First-principles data

When the (110) surface plane of Lu3Si4 (Immm) is calculated with DFT-r2SCAN, the WF is 3.8 eV. We ran r2SCAN+rVV10 on the (110) surface of RbSbF5 (P1) and found that its γ_surf is 0.2 J m⁻². We ran DFT-r2SCAN on α-HfSb2 and found that its mass density is 9.61 g cm⁻³, its cohesion energy is 4.29 eV/atom and its density of states at the Fermi level is 0.163 per eV per atom. We ran DFT-r2SCAN on Na8Si7O18 (R-3m) and found that its formation enthalpy is -2.7 eV/atom. When the (10-12) surface of CaPd2In (P63/mmc) is calculated with DFT-r2SCAN, the γ_surf is 1.0 J m⁻². Experimentally, SbAs (R-3m) has a volume of 25.35 Å³/atom (diffraction). We ran r2SCAN+D4 on SbAs (R3m) and found that its volume per atom is 26 A^3/atom. Experiment gives Cd0.25Zn0.75S (alloy, P63mc) a band gap of 3.2 eV (film, optical absorption). We ran DD-r2SCANH with spin-orbit coupling on ordered Cd0.25Zn0.75S (P-43m) and found that its computed VBM–CBM gap is 3.5 eV. We ran r2SCAN+U on Mg2V3O9 (Cc) and found that its volume per atom is 12 A^3/atom. We ran r2SCAN+rVV10 on the (110) surface plane of RbCuTe2 (P4/nmm) and found that its γ_surf is 0.4 J m⁻². We ran DFT-r2SCAN on Mg3In2Se6 (R3) and found that its formation enthalpy is -1.1 eV/atom. We ran DFT-r2SCAN on Ag2Ga2TeSe3 (C2) and found that its ε∞ (r2SCAN) is 8.30. We ran r2SCAN+rVV10 on the (10-17) surface plane of Sc2AsTe (R-3m) and found that its WF is 3.8 eV. When YCl2 (R3m) is calculated with r2SCAN+D4, the volume per atom is 26 A^3/atom. We ran DFT-HSE06 on PbSnO2 (Pmmn) and found that its computed VBM–CBM gap is 0.5 eV. We ran r2SCAN+rVV10 on CuInSnS4 (I-4) and found that its G is 21 GPa and its Young's modulus E is 53 GPa. When Ni6SnTe2 (I4mm) is calculated with DFT-r2SCAN, the mass density is 8.86 g cm⁻³, the energy above the lowest-energy combination of other phases is 38 meV per atom, the cohesion energy is 4.11 eV/atom and the density of states at the Fermi level is 0.56 per eV per atom. When the (111) surface plane of Zr2W3Si4 (Pnma) is calculated with DFT-r2SCAN, the WF is 4.2 eV. When the (011) surface plane of Ga16Sn7OsO32 (Cm) is calculated with DFT-r2SCAN, the γ_surf is 0.9 J m⁻². Experiment gives SnS (Pnma) a smallest direct gap of 1.39 eV (alpha-SnS, orthorhombic Pnma, single crystal, 27 K, spectroscopic ellipsometry). When SnS (Pnma) is calculated with DFT-HSE06, the computed minimum direct energy gap is 1.17 eV. When Mg3HgTe4 (P-43m) is calculated with r2SCAN+rVV10, the incompressibility is 40 GPa. We ran DFT-r2SCAN on CaCdBi2 (I4/mmm) and found that its mass density is 8.03 g cm⁻³, its energy above the lowest-energy combination of other phases is 22 meV per atom, its cohesion energy is 2.43 eV/atom and its density of states at the Fermi level is 0.22 per eV per atom. We ran DFT-r2SCAN on the (101) surface plane of Ag2HgGeTe4 (I-4) and found that its γ_surf is 0.2 J m⁻². When Al2HfO5 (Cmcm) (face: (0 1 0)) is calculated with DFT-r2SCAN, the contribution of {010} to the surface area of the equilibrium crystal shape (ECS) is 1 %. Experiment gives Cu2GeS3 (Cc) a band gap of 1.65 eV (powder, 295 K, quantum-efficiency edge) and a band gap of 1.59 eV (exciton photoluminescence). When monoclinic Cu2GeS3 (Cc) is calculated with DFT-HSE06, the computed minimum direct energy gap is 1.19 eV and the computed SOC-corrected band gap is 1.18 eV. We ran DFT-r2SCAN on CuBe3S4 (I-42m) and found that its volume per atom is 15 A^3/atom. When CaMg7In8Se16S4 (P3m1) is calculated with HSE06+D3, the computed SOC-corrected band gap is 1.55 eV, the mass density is 4.81 g cm⁻³ and the energy above the lowest-energy combination of other phases is 43 meV per atom. We ran DFT-PBEsol on Hf3Tc2Pd (P4/mmm) and found that its volume per atom is 17 A^3/atom. We ran DFT-r2SCAN on the (001) surface plane of SrCaMgP2 (Cmc21) (remark: may be polar) and found that its γ_surf is 0.8 J m⁻². We ran DFT-HSE06 on HgO2 (Pbca) and found that its computed VBM–CBM gap is 2.2 eV. We ran DFT-r2SCAN on NaAg2CuTe2 (C2/m) and found that its volume per atom is 25 A^3/atom. When the (11-1) surface plane of ZrMoO4 (P2/c) is calculated with r2SCAN+U+rVV10, the IP is 5.1 eV. When the (106) surface plane of Y2NiAlGe5 (Amm2) (spin-restricted) is calculated with DFT-r2SCAN, the γ_surf is 1.2 J m⁻².